PBEsol predicts that MgTi2Sn [P4/mmm] has a bulk modulus of 98 GPa.
PET-MAD-S 1.6 (machine-learned potential) predicts that Ca₂FeCo₃Si₂P₂ [C2, #5] (-2.4% biaxial strain in the (001) plane) (remark: without LO-TO splitting) has a highest-frequency Γ mode without LO–TO splitting of 418 1/cm.
r2SCAN predicts that Ag₆AsPS₈ [Pm, #6] (-0.8% uniaxial strain along [100]) has a calculated minimum direct band gap of 1.067 eV.
vdW-DF3-opt2 gives TiPt2Cu [I4/mmm] a density of states within about 0.2 eV of the Fermi energy of 0.439 states/eV per atom and an average vF of 4.852 10⁵ m/s.
HSE06 gives Ca₂PdH₄ [I4/mmm, #139] a calculated band gap of 0.72 eV.
r2SCAN predicts that Sn₅ZnS₃Se₃ [R3, #146] (on the lattice of Cd5ZnS3Se3) (remark: without LO-TO splitting) has a highest-frequency Γ mode without LO–TO splitting of 286 1/cm.
PET-OMAD-S (machine-learned potential) gives Pd2AgAl [P4/mmm] a bulk modulus of 148 GPa.
PET-MAD-S 1.6 (machine-learned potential) gives KTlBa₂Br₆ [R3, #146] (on the lattice of KTlPb2Br6) (remark: without LO-TO splitting) a highest-frequency Γ mode without LO–TO splitting of 158 1/cm.
MACE-MPA-0 (machine-learned potential) gives ordered Ba₀.₂₅Sr₀.₂₅Ca₀.₅S₂ [P2, #3] a transverse sound velocity vt of the polycrystalline aggregate of 2.058 km s⁻¹ and a Debye characteristic temperature from elastic data of 232.8 K.
r2SCAN predicts that KZnHgAlS₄ [C2, #5] has a ρ_calc of 4.002 g/cm³, a mean nearest-neighbour (NN) spacing of 2.375 Å, a lattice parameter along the a axis of 9.269 Å, a lattice parameter b of 8.602 Å, a lattice parameter c of 6.334 Å and a ∠(a, c) of the conventional cell of 130.8 deg.
LDA predicts that AgSrCO₃F [P6̄m2, #187] has a calculated band gap of 1.82 eV.
r2SCAN predicts that RbK₄AuAs₂ [R3̄m, #166] has an electron effective mass m* of 0.25 m_0.
HSE06 predicts that LaScIn₂O₆ [R3̄, #148] has a calculated minimum direct band gap of 4.545 eV, a G_Hill of 59.47 GPa, a VRH-averaged elastic modulus E of 154.8 GPa, an elastic stiffness c11 of 245.6 GPa, an elastic stiffness c12 of 100.7 GPa and an elastic stiffness c13 of 72.99 GPa.
r2SCAN+D3(BJ) predicts that LaBr₂ [R3m, #160] (+2.4% biaxial strain in the (0001) plane) (remark: without LO-TO splitting) has a highest-frequency Γ mode without LO–TO splitting of 173 1/cm.
PBEsol predicts that ordered Ga₀.₅Al₀.₅N [R3m, #160] has a frequency of the lowest Γ-point optical mode (negative values denote imaginary frequencies) of 175.4 1/cm, an average lattice thermal conductivity at 300 K of 143.7 W/m-K, a lattice contribution to the thermal conductivity normal to the c axis at 300 K of 162.1 W/m-K, a lattice thermal conductivity κL along c at 300 K of 106.8 W/m-K and an orientation-averaged phonon thermal conductivity at 300 K for isotopically pure material of 155.8 W/m-K.
r2SCAN gives ordered MgS₀.₂₅Te₀.₇₅ [Cm, #8] (+1% biaxial strain in the (001) plane) a frequency of the lowest Γ-point optical mode (negative values denote imaginary frequencies) of 46.91 1/cm, an orientationally averaged electronic relative permittivity εr,∞ of 4.770 and a n∞ (orientational average) of 2.184.
PBEsol gives LaLiZn₂Al [Imm2, #44] a polycrystalline longitudinal sound velocity of 4.112 km s⁻¹, a transverse sound velocity vt of the polycrystalline aggregate of 2.096 km s⁻¹ and a Debye characteristic temperature from elastic data of 259.4 K.
LDA predicts that ordered NaBr₀.₅Cl₀.₅ [P4/nmm, #129] (4 + 4 superlattice) has a calculated band gap of 4.06 eV.
HSE06+D3(BJ) gives Bi₃S₃O₂ [I4/mmm, #139] (+1.6% biaxial strain in the (001) plane) a mean atomic volume of 20.2 Å³ per atom. In the lab, unstrained Bi3S3O2 (I4/mmm) shows a volume of 20.31 Å³/atom (diffraction).
PBEsol predicts that LaNi₂P₂ [I4/mmm, #139] has a mean atomic volume of 14.9 Å³ per atom. In experiments on LaNi2P2 (I4/mmm), the volume is 15.47 Å³/atom (diffraction).
r2SCAN gives ordered Al₀.₂₅Ga₀.₇₅P [Amm2, #38] a highest Γ-point phonon frequency of the simulation cell of 458.0 1/cm and an energy relative to the composition-weighted average of AlP and GaP in their P42/mnm forms of 3.251 meV/atom.
PBEsol gives ordered Sr₀.₈Ba₀.₂S [I4/mmm, #139] a harmonic average of the effective mass of holes over crystal directions of 0.515 m_0, a G_Hill of 32.00 GPa, a VRH-averaged elastic modulus E of 79.50 GPa, an elastic stiffness c11 of 91.43 GPa and an elastic stiffness c12 of 44.31 GPa.
PBEsol predicts that NaLi₂S₉ [Imm2, #44] has a mean atomic volume of 19.8 Å³ per atom.
r2SCAN+SOC gives ordered InSb₀.₇₅As₀.₂₅ [P3m1, #156] a density of states within about 0.2 eV of the Fermi energy of 0.025 states/eV per atom.
WC predicts that CaMgAg4 [F-43m] has a density of states within about 0.2 eV of the Fermi energy of 0.518 states/eV per atom.
SCAN0 gives ordered Cs₀.₅K₀.₅Cl [R3̄m, #166] a calculated minimum direct band gap of 5.460 eV.
optB86b-vdW gives AlGe [P-1] a density of states within about 0.2 eV of the Fermi energy of 0.045 states/eV per atom.
HSE06 predicts that Li3YAs2 [P-3m1] has a calculated band gap of 0.64 eV.
PET-OMat-S (machine-learned potential) gives Co₄AlSi₃ [Im3̄m, #229] a G_Hill of 62.58 GPa, a VRH-averaged elastic modulus E of 169.1 GPa, a highest Γ-point phonon frequency of the simulation cell of 381.7 1/cm, an energy relative to the composition-weighted average of CoSi and CoAl in their Pm3̄m forms of -28.16 meV/atom, a Poisson's ratio νH in the Hill approximation of 0.351 and a polycrystalline longitudinal sound velocity of 6.442 km s⁻¹.
SevenNet-0 (machine-learned potential) gives InPO₂S₂ [P1, #1] a mean atomic volume of 22.4 Å³ per atom.
HSE06 predicts that ordered Ga₀.₇₅Al₀.₂₅P₀.₅As₀.₅ [R3m, #160] (+3% biaxial strain in the (11-20) plane, other dimensions held) has a calculated minimum direct band gap of 1.485 eV.
SOGGA predicts that TiNbP₂ [P3̄m1, #164] has an E_form of -1.12 eV/atom.